Calculated properties

Within PET-MAD-S 1.6+D3(BJ) (machine-learned potential), monoclinic ordered Cd0.5Hg0.5Se (Cm) ((001) biaxial strain, ε = +1.5%) is found to have a lowest optical-branch frequency at the BZ center (negative for an imaginary mode) of 10.99 1/cm.
Al2S2Se (I41md) was studied in DFT-r2SCAN, where its lowest optical-branch frequency at the BZ center (negative for an imaginary mode) equals 65.02 1/cm, its average κ_L at 300 K equals 5.543 W m⁻¹ K⁻¹, its κ_ph(300 K) perpendicular to the c axis equals 5.526 W m⁻¹ K⁻¹, its c-axis lattice thermal conductivity at 300 K equals 5.577 W m⁻¹ K⁻¹ and its Tr(κ_L)/3 at 300 K with zero isotopic mass variance equals 5.630 W m⁻¹ K⁻¹.
tetragonal TiNi5Al4 (P4/mmm) was studied in DFT-PBEsol, where its lowest optical-branch frequency at the BZ center (negative for an imaginary mode) equals 87.89 1/cm.
trigonal LiYTe2 (P-3m1) was studied in SG4, where its lowest optical-branch frequency at the BZ center (negative for an imaginary mode) equals 94.23 1/cm, its ⟨ε_∞⟩ equals 10.42 and its n_∞ (orientational average) equals 3.228.
CaNiAgSi2 (I-4m2) was studied in DFT-r2SCAN, where its lowest optical-branch frequency at the BZ center (negative for an imaginary mode) equals 113.5 1/cm.
rhombohedral Al3B2P3As2 (R3m) ((0001) biaxial strain, ε = +1.5%) was studied in DFT-r2SCAN, where its lowest optical-branch frequency at the BZ center (negative for an imaginary mode) equals 71.10 1/cm.
Within DFT-r2SCAN, triclinic KB3S5 (P1) (-2.4% strain applied along the [010] axis) is found to have a lowest optical-branch frequency at the BZ center (negative for an imaginary mode) of 73.13 1/cm.
trigonal CsRb2At3 (P-3m1) ((0001) biaxial strain, ε_∥ = +1%, ε_⊥ = 0) was studied in DFT-r2SCAN, where its lowest optical-branch frequency at the BZ center (negative for an imaginary mode) equals 28.74 1/cm, its ⟨ε_∞⟩ equals 2.858, its n_∞ (orientational average) equals 1.690 and its birefringence (n_e − n_o) equals 0.002.
Within DFT-r2SCAN, Sn2Ge7Si3 (P3m1) (+1.5% shear strain between [1-100] and [11-20]) is found to have a lowest optical-branch frequency at the BZ center (negative for an imaginary mode) of 38.28 1/cm.
EuGe2-type barium disilicide (+1.8% shear deformation between [0001] and [1-100]) was studied in DFT-r2SCAN, where its lowest optical-branch frequency at the BZ center (negative for an imaginary mode) equals 132.1 1/cm, its electron-phonon coupling constant λ equals 0.345 and its electronic MFP λ_e (T = 300 K) equals 9.167 nm.
Measurements on GeO2 (P42/mnm) find an electronic permittivity of 4.4 (along c) and a refractive index of 2.05 (tetragonal, rutile). Measurements on GeO2 (hexagonal, P3121) find a size of the birefringence of 0.04. rutile germanium dioxide (P4_2/mnm) was studied in DFT-r2SCAN, where its lowest optical-branch frequency at the BZ center (negative for an imaginary mode) equals 166.5 1/cm, its ⟨ε_∞⟩ equals 4.009, its n_∞ (orientational average) equals 2.002 and its birefringence (n_e − n_o) equals 0.081.
Within DFT-PBEsol, wurtzite gallium arsenide (P6_3mc) (+6.75% shear deformation between [0001] and [11-20]) is found to have a lowest optical-branch frequency at the BZ center (negative for an imaginary mode) of 53.27 1/cm.
orthorhombic TaRh2B4 (Immm) (uniaxially strained by +1.5% along [001], zero transverse strain) was studied in SevenNet-0 (machine-learned potential) (remark: doubtful: it relaxed to a cell whose proportions differ from the given one's by over 8%), where its lowest optical-branch frequency at the BZ center (negative for an imaginary mode) equals -162.9 1/cm.
Experimentally, GaSe (P-6m2) has a thermal conductivity of 16.2 W/(m K) (single crystal, in the basal plane, 300 K, read from curves of Guseinov & Rasulov 1966). orthorhombic gallium selenide (GaSe) (Pnnm) was studied in DFT-PBEsol, where its lowest optical-branch frequency at the BZ center (negative for an imaginary mode) equals 49.06 1/cm, its average κ_L at 300 K equals 6.021 W m⁻¹ K⁻¹ and its Tr(κ_L)/3 at 300 K with zero isotopic mass variance equals 6.124 W m⁻¹ K⁻¹.
monoclinic ordered Ca2Pd2Zn0.5Hg0.5 (C2/m) was studied in DFT-r2SCAN, where its lowest optical-branch frequency at the BZ center (negative for an imaginary mode) equals 44.36 1/cm.
Within DFT-r2SCAN, Ti2Bi (I4/mmm) (+2% biaxial strain in the (100) plane) is found to have a lowest optical-branch frequency at the BZ center (negative for an imaginary mode) of 68.38 1/cm.